DFT results

We ran r²SCAN+rVV10 on trigonal HfZr3C2As2 (P3m1) and found that its near-Fermi-level density of states (DOS, window half-width ≈ 0.2 eV) is 0.467 states/eV per atom.

We ran r2SCAN on CaLaNiCu (Amm2) (-4.5% uniaxial strain along [001]) and found that its near-Fermi-level density of states (DOS, window half-width ≈ 0.2 eV) is 0.712 states/eV per atom, its average Fermi velocity is 3.550 10⁵ m/s, its E_strained − E_unstrained is 5.265 meV atom⁻¹ and its σ (uniaxial, tension positive) is -1.695 GPa.

We ran HSE06 on hexagonal Ti4ZnInP2 (P-6m2) and found that its near-Fermi-level density of states (DOS, window half-width ≈ 0.2 eV) is 0.401 states/eV per atom, its VRH shear modulus G is 63.35 GPa, its E_Hill is 159.4 GPa, its C11 is 181.6 GPa, its C12 is 73.15 GPa and its C13 is 75.70 GPa.

When hexagonal LaCuAs (P63/mmc) is calculated with r²SCAN+D3(BJ), the near-Fermi-level density of states (DOS, window half-width ≈ 0.2 eV) is 0.712 states/eV per atom.

We ran r²SCAN+SOC on orthorhombic NbTaW2Si2 (Fmm2) (constrained to the HfTaW2Si2 lattice) and found that its near-Fermi-level density of states (DOS, window half-width ≈ 0.2 eV) is 0.710 states/eV per atom.

We ran PBEsol on monoclinic In2GaP2Bi (Cm) and found that its near-Fermi-level density of states (DOS, window half-width ≈ 0.2 eV) is 0.069 states/eV per atom, its VRH shear modulus G is 25.40 GPa, its E_Hill is 66.24 GPa, its Voigt-Reuss-Hill Poisson ratio ν_VRH is 0.304, its longitudinal sound speed in the polycrystalline material is 3.925 km/s and its transverse acoustic velocity vT in polycrystalline form is 2.082 km/s.

We ran PBEsol on rhombohedral InGeSb2 (R-3m) (constrained to the InSnSb2 lattice) and found that its near-Fermi-level density of states (DOS, window half-width ≈ 0.2 eV) is 0.602 states/eV per atom and its average Fermi velocity is 9.136 10⁵ m/s.

We ran HSEsol on AuInSn (P4/nmm) and found that its near-Fermi-level density of states (DOS, window half-width ≈ 0.2 eV) is 0.329 states/eV per atom.

When monoclinic MoO2I2 (C2/c) (under 6 GPa) is calculated with r²SCAN+rVV10, the near-Fermi-level density of states (DOS, window half-width ≈ 0.2 eV) is 0.121 states/eV per atom.

When cubic Fe3Ge (Fm-3m) (uniaxial ε_[111] = +2.4%, ε⊥ = 0) is calculated with r2SCAN, the near-Fermi-level density of states (DOS, window half-width ≈ 0.2 eV) is 0.840 states/eV per atom, the average Fermi velocity is 3.329 10⁵ m/s, the spin polarisation near the Fermi level is -55.13 %, the largest local magnetic moment (spin contribution) is 2.730 Bohr magnetons, the E_strained − E_unstrained is 5.586 meV atom⁻¹ and the σ (uniaxial, tension positive) is 5.795 GPa. In experiments on unstrained Fe3Ge (Pm-3m), the ordered moment is 2.2 μB (for Fe, by magnetisation measurements).

When MgCdSSe (P4/mmm) is calculated with MS-B86bl, the near-Fermi-level density of states (DOS, window half-width ≈ 0.2 eV) is 0.067 states/eV per atom.

We ran HSE06 on rhombohedral PdPt2Bi2 (R-3m) ((0001)-plane biaxial strain: +1%) and found that its near-Fermi-level density of states (DOS, window half-width ≈ 0.2 eV) is 0.340 states/eV per atom, its E_strained − E_unstrained is 2.208 meV atom⁻¹ and its average of the two in-plane principal stresses (tension taken as positive) is 1.667 GPa.

When orthorhombic BaPtInSn2 (Imm2) ((001)-plane biaxial strain: -0.8%) is calculated with SG4, the near-Fermi-level density of states (DOS, window half-width ≈ 0.2 eV) is 0.388 states/eV per atom, the E_strained − E_unstrained is 1.085 meV atom⁻¹ and the average of the two in-plane principal stresses (tension taken as positive) is -0.752 GPa.

When cubic Mg2AuIn (Fm-3m) is calculated with HSEsol+SOC, the near-Fermi-level density of states (DOS, window half-width ≈ 0.2 eV) is 0.270 states/eV per atom.

When tetragonal SrCu2Ge2 (I4/mmm) is calculated with SG4, the near-Fermi-level density of states (DOS, window half-width ≈ 0.2 eV) is 0.314 states/eV per atom.

When orthorhombic V3NbN4 (Pmm2) (constrained to the Ta3NbN4 lattice) is calculated with HSE06, the near-Fermi-level density of states (DOS, window half-width ≈ 0.2 eV) is 0.060 states/eV per atom.

When MgAgZn2 (I4/mmm) is calculated with BEEF-vdW, the near-Fermi-level density of states (DOS, window half-width ≈ 0.2 eV) is 0.325 states/eV per atom and the average Fermi velocity is 10.25 10⁵ m/s.

When LaPdAs (P63/mmc) is calculated with LDA, the near-Fermi-level density of states (DOS, window half-width ≈ 0.2 eV) is 0.398 states/eV per atom.

When tetragonal Ti2CuGe (P4/mmm) ((001)-plane biaxial strain: -1%) is calculated with optB88-vdW, the near-Fermi-level density of states (DOS, window half-width ≈ 0.2 eV) is 1.004 states/eV per atom, the average Fermi velocity is 2.626 10⁵ m/s, the E_strained − E_unstrained is 1.042 meV atom⁻¹ and the average of the two in-plane principal stresses (tension taken as positive) is -1.031 GPa.

We ran HSE06 on tetragonal CaZr2Pt2 (I4/mmm) and found that its near-Fermi-level density of states (DOS, window half-width ≈ 0.2 eV) is 0.364 states/eV per atom, its VRH shear modulus G is 40.73 GPa, its E_Hill is 109.2 GPa, its C11 is 190.1 GPa, its C12 is 72.59 GPa and its C13 is 91.09 GPa.

When orthorhombic Pb4GeSn3 (Cmm2) ([001] axis strained uniaxially by +1.2%) is calculated with LDA, the near-Fermi-level density of states (DOS, window half-width ≈ 0.2 eV) is 0.188 states/eV per atom, the E_strained − E_unstrained is 0.490 meV atom⁻¹ and the σ (uniaxial, tension positive) is 0.355 GPa.

When tetragonal Y2Sc2Si2N (I4/mmm) (constrained to the Y2Sc2Ge2N lattice) is calculated with HSE06, the near-Fermi-level density of states (DOS, window half-width ≈ 0.2 eV) is 0.590 states/eV per atom.

When tetragonal AgIrZn2 (I-4m2) is calculated with WC, the near-Fermi-level density of states (DOS, window half-width ≈ 0.2 eV) is 0.452 states/eV per atom and the average Fermi velocity is 5.823 10⁵ m/s.

We ran AM05 on CaZnGe2 (R-3m) and found that its near-Fermi-level density of states (DOS, window half-width ≈ 0.2 eV) is 0.473 states/eV per atom.